Computed values

Crystal	Space group	Case	Method	Result	experimental value
cubic AgMoO₃	Pm-3m	wavelength: 633, thickness: 200	GGA-PBEsol	least plasma energy over polarisations 4.92 eV; width of the clear window above the lowest plasmon 0.00 eV; reflectance at 633 nm 13 %; plasmonic quality −ε1/ε2 at 633 nm 0.00; lightness L* 51; redness a* -6	-
orthorhombic K₂BaHgBi₂	Pmc2₁	-	r2SCAN+rVV10	formation energy -0.68 eV/atom	-
monoclinic GaSe	C2/m	-	r2SCAN+D4	density 4.51 g/cm³	GaSe (hexagonal, layered): density 5.03 g/cm³
tetragonal Mn₂Fe₂N	P4/mmm	-	r²SCAN	volume 11.7 Å³/atom	-
tetragonal MgHfSi	P4/nmm	-	a learned potential, Reuss's bound at 300 K, on a structure that the potential relaxed and DFT didn't	Reuss bulk modulus at 300 K by a learned potential 103.5 GPa	-
monoclinic TlAg₅CdSe₄	Cm	-	r2SCAN+rVV10	magnetic moment 0.00 μB/atom	-
monoclinic PbPdSi(P₂O₇)₂	P2₁/m	-	HSE	computed band gap 4.05 eV	-
KVBr6	Pa-3	-	HSE	computed band gap 1.30 eV	-
rhombohedral NaLiMg₂Cl₆	R3	compare: mixture	RPBE against the same mixture	energy in RPBE above the mixture of its competing phases 52 meV per atom	-
tetragonal CsInO₂	I-42d	-	DD-r2SCANH with spin-orbit coupling	excess of the least direct gap over the band gap by DD-r2SCANH 0.00 eV	-
triclinic Ge₂SiH	P-1	-	r2SCAN+rVV10	mean electron mass within the layers 0.20 mₑ	-
MgNi2Be	P4/mmm	-	r²SCAN	volume 11.1 Å³/atom	-
rhombohedral Ba₂BiNbO₆	R-3	-	the study of doping limits (r2SCAN, against HSE06's band edges)	p-type doping limit above the valence-band top 0.62 eV	-
cubic AuSiBi	P2₁3	-	r²SCAN	magnetic moment 0.00 μB/atom	-
monoclinic ThHfN₂F₂	P2₁	-	HSE	energy above competing phases 47 meV/atom	-
NaNH2	C2/c	-	r2SCAN+D3	formation energy -0.43 eV/atom	NaNH2 (Fddd): formation enthalpy -124 kJ/mol (at 298 K, from a table of selected values)
monoclinic NH₄BeF₃	P2₁/c	-	r2SCAN+D3	density 1.91 g/cm³; energy above competing phases -3 meV/atom	-
rhombohedral Cd₃SiO₅	R3m	-	HSE	computed least direct gap 3.15 eV; density 4.77 g/cm³; energy above competing phases 85 meV/atom	-
tetragonal AcNi₂Sb₂	P4/nmm	-	r²SCAN	density 9.20 g/cm³; energy above competing phases 3 meV/atom; cohesive energy 4.27 eV/atom; states at Fermi level 0.44 per eV per atom	-
wurtzite-stannite Cu₂ZnGeS₄	-	-	r²SCAN	electronic permittivity 7.70	Cu2ZnGeS4 (phase not stated): electronic permittivity 6.3 (Sellmeier extrapolation to infinite wavelength, spectroscopic ellipsometry)
Cd2P2Se6	P-31m	-	rev-vdW-DF2	density 5.00 g/cm³; energy above competing phases 6 meV/atom	Cd2P2Se6 (rhombohedral, R-3): density 5.03 g/cm³ (experimental)
cubic perovskite BaMoO₃	Pm-3m	-	GGA-PBEsol	resistivity at 300 K 9.1 μΩ cm	resistivity 2000 μΩ cm (300 K)
rhombohedral TlBiS₂	R-3m	-	r2SCAN+rVV10	volume 26.8 Å³/atom	volume 26.59 Å³/atom (295 K, diffraction)
trigonal CsRbMoO₄	P3m1	-	r²SCAN	computed band gap 5.03 eV	-
Ra3Au	Immm	-	r²SCAN	formation energy -0.40 eV/atom	-
tetragonal BaZrSe₂	P4/mmm	-	r²SCAN	formation energy -1.40 eV/atom	-
NOF3	P63mc	-	a learned potential, harmonic, on a structure that the potential relaxed and DFT didn't	lowest optical phonon at Γ (negative if imaginary) by a learned potential 41 cm⁻¹; highest phonon at Γ without the LO shift by a learned potential 1761 cm⁻¹; lowest phonon among the waves that double the cell (negative if imaginary) by a learned potential 12 cm⁻¹; top of the phonon spectrum by a learned potential 1806 cm⁻¹	-
rhombohedral Na₃(SeO₃)F	R3m	-	r²SCAN	static dielectric constant 5.7	-
tetragonal Zr₃Zn	I4/mmm	-	linear response in r2SCAN	electron-phonon coupling λ 0.40	-
KNaSb2S4	P-1	-	r2SCAN+rVV10	largest Brillouin figure n⁷p²/ρv 6461.6 10⁻⁹ m² s/kg; change of the mean refractive index with pressure 77.40 10⁻³ per GPa; largest stress-optic coefficient 97.9 per TPa; largest acousto-optic figure of merit for longitudinal sound 339.54 10⁻¹⁵ s³/kg	-
rhombohedral KBrO₃	R3m	-	r²SCAN	electronic permittivity 2.76; lowest optical vibration at Γ 98 cm⁻¹; highest vibration at Γ, with the longitudinal shift 840 cm⁻¹; mean frequency of the polar vibrations 120 cm⁻¹	-
wolframite-type ScNbO₄	-	-	HSE06, on the structure from r2SCAN+rVV10, of the electrons alone, at long wavelengths	refractive index in HSE06 2.145; birefringence in HSE06 0.112	-